First-principles data

Formula & Symmetry & System & measured & Method & Remark & Result \\
\hline
MgZnAs2O7 & C2 & - & - & mBJ & - & harmonic mean of the directional hole effective masses 4.195 m0 \\
FeRu intermetallic & P4/nmm & - & - & PET-OMat-S (machine-learned potential) & - & average volume per atom 12.6 Å^3/atom \\
Na2Zn2CSe & P4mm & -2.4% uniaxial strain along [001] & - & PET-OMat-S (machine-learned potential) & - & average volume per atom 17.9 Å^3/atom \\
WO3 & Pm-3m & - & WO3 (P21/c): band gap = 2.8 eV (n-type) & GW (G₀W₀@PBEsol) & - & computed energy band gap 1.15 eV \\
lead tin titanium oxide Pb$_2$SnTiO$_6$ & R3m & - & - & PBEsol+U & - & average volume per atom 13.1 Å^3/atom \\
Cd5ZnSe6 & P-3m1 & - & - & GGA-PBEsol & - & average volume per atom 21.5 Å^3/atom \\
tungsten molybdenum selenide WMoSe$_4$ & P$\bar{3}$m1 & (0001) biaxial strain, ε = +1.5% & Mo0.5W0.5Se2 (monolayer, P63/mmc): optical gap = 1.57 eV (monolayer, 300 K, photoluminescence) & GFN1-xTB (tight binding) & - & computed energy band gap 0.78 eV \\
CdI2-type MgI2 & P-3m1 & +1.12% shear strain between [1-100] and [11-20] & - & HSE06@PBE & - & computed energy band gap 4.40 eV \\
molybdenum rhenium sulfide MoReS$_4$ & P$\bar{6}$m2 & - & - & vdW-DF-cx & doubtful: it includes the strain energy of another functional's geometry & E$_{form}$ -0.90 eV atom⁻¹ \\
Cu2S & I41/amd & - & - & GGA-PBEsol & - & D(E) averaged from about 0.2 eV below to about 0.2 eV above E$_F$ 0.062 states/eV per atom \\
indium aluminum phosphide In$_2$Al$_3$P$_5$ & Imm2 & - & - & GFN1-xTB (tight binding) & - & lowest Γ-point phonon frequency excluding acoustic modes (imaginary reported as negative) 56.95 1/cm \\
hafnium tin oxide Hf$_3$SnO$_8$ & P$\bar{4}$3m & P = 10 GPa & - & LDA & - & harmonic mean of the directional hole effective masses 1.557 m0 \\
GePb$_4$C$_5$ & R3m & - & - & LDA & - & E$_{form}$ 1.28 eV atom⁻¹ \\
hafnium vanadium niobium nitride Hf$_2$VNb$_3$N$_6$ & P3m1 & - & - & GGA-PBE & - & D(E) averaged from about 0.4 eV below to about 0.4 eV above E$_F$ 0.509 states/eV per atom \\
WSSe & - & sheet, +1.6% biaxial strain in its plane & - & SevenNet-l3i5 (machine-learned potential) & - & strain energy 7.509 meV/atom; average in-plane stress σ$_{2D}$ (+ tensile, − compressive) 2.379 N/m \\
Zr$_3$N$_2$O$_3$ & Cmcm & (001) biaxial strain, ε = +2.4% & - & GGA-PBE & - & maximum distance from O to its first-shell neighbors 2.334 angstrom; out-of-plane strain normal to (001) -1.490 % \\
H2NiO2 & P-3m1 & -0.75% biaxial strain in the (0001) plane & unstrained H2NiO2 (hP3, P-3m1): a = 3.13 Å; unstrained H2NiO2 (β, P-3m1): density = 3.946 g/cm³ & rev-vdW-DF2 & - & lattice constant a 3.119 angstrom; c lattice constant 4.475 angstrom; crystal density 4.083 g/cc; average nearest-neighbor distance ⟨d$_{NN}$⟩ 1.196 angstrom; minimum distance from Ni to its nearest neighbors 2.063 angstrom; maximum distance from Ni to its first-shell neighbors 2.063 angstrom \\
lead hafnium niobium oxide Pb$_3$HfNb$_2$O$_9$ & Cmmm & - & - & r²SCAN & - & lattice constant a 5.787 angstrom; lattice constant b 17.26 angstrom; c lattice constant 4.077 angstrom; crystal density 9.215 g/cc; average nearest-neighbor distance ⟨d$_{NN}$⟩ 2.194 angstrom; minimum distance from Hf to its nearest neighbors 2.038 angstrom \\
fcc elemental tantalum & - & - & Ta (P-421m): volume = 18.41 Å³/atom (diffraction) & MACE-MPA-0 (machine-learned potential) & - & average volume per atom 18.6 Å^3/atom \\
indium aluminum nitride InAlN$_2$ & P$\bar{6}$m2 & - & - & GGA-PBEsol & - & average volume per atom 12.6 Å^3/atom \\
ZnSeO4 & P2/c & - & - & GGA-PBE & - & computed minimum vertical band gap 0.700 eV \\
FeCo4 & I4/mmm & - & - & GGA-PBEsol & - & D(E) averaged from about 0.2 eV below to about 0.2 eV above E$_F$ 0.966 states/eV per atom; spin polarization P close to the Fermi level -58.97 %; largest local spin magnetic moment μ$_{spin}$ 2.431 μ_B \\
zirconium titanium nitride Zr$_2$Ti$_3$N$_5$ & Immm & - & - & GGA-PBEsol & - & computed energy band gap 0.00 eV \\
yttrium monoaluminate & R32 & +2% (0001) biaxial strain, out-of-plane dimension fixed & - & r²SCAN & - & average nearest-neighbor distance ⟨d$_{NN}$⟩ 2.034 angstrom; minimum distance from Y to its nearest neighbors 2.173 angstrom; maximum distance from Y to its first-shell neighbors 2.427 angstrom \\